compound; space group; system; method; remark; result; measured
tetragonal Co₃Nb; I4/mmm, no. 139; -; PET-OMat-S (machine-learned potential); -; formation energy per atom -0.1 eV per atom; Co3Nb (phase not stated): formation enthalpy -14.1 kcal/mol (298 K)
rhombohedral Ti₃TaSi₄C₈; R3m, no. 160; -; HSE06; -; computed E_g 0.0 eV; -
Heusler GaCo₂Fe; -; -; r2SCAN; -; Debye temperature from elastic wave velocities 507.1 K; -
monoclinic CdPb₃SeTe₃; Cm, no. 8; under 6 GPa; PBEsol; -; mean atomic volume 28 Å^3/atom; -
monoclinic Al₈N₄AsP₃; Cm, no. 8; -; HSE06; -; "lattice parameter along the a axis 11.07 Å; cell parameter along the b axis 6.864 Å; c 8.317 Å; ρ 3.094 g cm⁻³; avg. NN distance r_NN 2.018 Å; lattice angle β of the conventional cell 131.7 °"; -
CoPt5; P4/mmm; -; EAM (force field); without LO-TO splitting; highest Γ-point phonon frequency 233 1/cm; -
Cr2Te2ClI; Pmm2; -; rev-vdW-DF2; -; "ρ 5.366 g cm⁻³; avg. NN distance r_NN 2.606 Å; lattice parameter along the a axis 3.761 Å; cell parameter along the b axis 5.433 Å; c 7.898 Å; average distance from the Te site to its 4 nearest neighbors 2.732 Å"; -
Ti2Ru7; Fmmm; +0.5% uniaxial strain along [001]; PBEsol; -; "density of states within about 0.2 eV of the Fermi energy 1.260 states/eV per atom; energy relative to the unstrained structure 0.270 meV atom⁻¹; tension-positive uniaxial stress 1.131 GPa"; -
hexagonal La2O2S; P-3m1; +4.5% biaxial strain in the (0001) plane, other dimensions held; rSCAN; -; computed minimum vertical band gap 3.645 eV; -
cubic BiScCa₂O₆; Fm3̄m, no. 225; -; HSE06; -; mean atomic volume 14 Å^3/atom; -
hexagonal In₃Pd₂Y₃; P6̄2m, no. 189; (0001) in-plane biaxial strain of -2.4%; PBEsol; -; average in-plane normal stress (+ tensile, − compressive) -2.404 GPa; -
Pd2AgCu3; I4/mmm; I4/mmm order with 67% unlike pairs; PBEsol; -; mean atomic volume 13 Å^3/atom; -
Cd6S5Se; R3m; -; r2SCAN; -; "ρ 4.851 g cm⁻³; avg. NN distance r_NN 2.558 Å; lattice parameter along the a axis 4.194 Å; c 61.59 Å; average distance from the Cd site to its 4 nearest neighbors 2.568 Å"; -
TiNiAl6; C2/m; C2/m order with 50% unlike pairs; PBEsol+DMFT; -; computed E_g 0.0 eV; -
monoclinic Bi₂Sb₄SeTe₈; Cm, no. 8; +3.6% biaxial strain in (001), no Poisson relaxation; HSE06+D3; -; "computed minimum vertical band gap 0.637 eV; energy relative to the unstrained structure 22.31 meV atom⁻¹; average in-plane normal stress (+ tensile, − compressive) 2.811 GPa"; -
La8IrRuZn6; Cmmm; at 2 GPa; r2SCAN; -; mean atomic volume 25 Å^3/atom; -
triclinic C₁₄H₈Hg₂I₄S₆; P1̄, no. 2; (001) in-plane biaxial strain of +1.5%; rVV10; -; computed minimum vertical band gap 1.733 eV; -
tetragonal Au₄Mo; I4/m, no. 87; -; MACE-MPA-0 (machine-learned potential); -; formation energy per atom 0.3 eV per atom; -
CaB2Se4; I4/m; on the lattice of CaB2S4; RS-DDH; -; computed minimum vertical band gap 2.952 eV; -
monoclinic C₈H₄Cl₂N₂; C2/c, no. 15; -; rVV10; -; mean atomic volume 12 Å^3/atom; volume 12.25 Å³/atom (120 K, diffraction)
D022 ZrAl3; I4/mmm; -; GW (G₀W₀@PBEsol); -; computed E_g 0.0 eV; ZrAl3 (tetragonal, I4/mmm): band gap 0 eV (a metal, no gap)
cubic Zn₆Fe; Fm3̄m, no. 225; ↑↓↑↓ spin stacking of (111) planes; r2SCAN; -; mean atomic volume 15 Å^3/atom; -
hexagonal Co₃N; -; (101̄0) in-plane biaxial strain of +0.8%; r2SCAN; -; magnetic moment per atom 0.9 μ_B/atom; -
orthorhombic Nb₂Ti; Cmcm, no. 63; -; mBEEF; -; density of states within about 0.2 eV of the Fermi energy 1.421 states/eV per atom; -
tetragonal CoV₇; I4/mmm, no. 139; -; HSE06; -; density of states within about 0.2 eV of the Fermi energy 0.606 states/eV per atom; -
trigonal SnMoO₂; P3m1, no. 156; -; HSE03; -; computed E_g 0.0 eV; -
RbLiZnS2; I-4m2; -; PET-MAD-S 1.6 (machine-learned potential); -; bulk elastic modulus 32 GPa; -
triclinic CrVCa₂F₁₀; P1̄, no. 2; under 6 GPa; HSE03; -; computed E_g 3.3 eV; -
orthorhombic ZnSiO₃; Ibam, no. 72; +2% strain along [001], no Poisson relaxation; AM05; -; "average high-frequency dielectric constant 2.685; orientationally averaged refractive index in the long-wavelength limit 1.639"; unstrained ZnSiO3 (amorphous): refractive index 1.65 (at 589 nm)
C10H18Br2N4S2Sn; P-1; +1.2% uniaxial strain along [010]; HSE06+D3(BJ); doubtful: the cells may differ in a second way, such as a distortion that only some of them made, so their differences needn't come from the stated change; computed E_g 4.6 eV; -
trigonal SnBa₂Te₃; P3̄m1, no. 164; -; LDA; -; "second-order elastic constant C33 61.29 GPa; second-order elastic constant C44 37.40 GPa; polycrystalline Poisson's ratio ν (Hill average) 0.291; longitudinal sound velocity v_l (polycrystalline) 3.489 km/s; v_t (polycrystal) 1.894 km/s; Debye temperature from elastic wave velocities 188.7 K"; -
rhombohedral Mo₂Zr₂WC₅; R3m, no. 160; at the lattice parameters of WTi₂Mo₂C₅; vdW-DF-cx; -; density of states within about 0.2 eV of the Fermi energy 0.490 states/eV per atom; -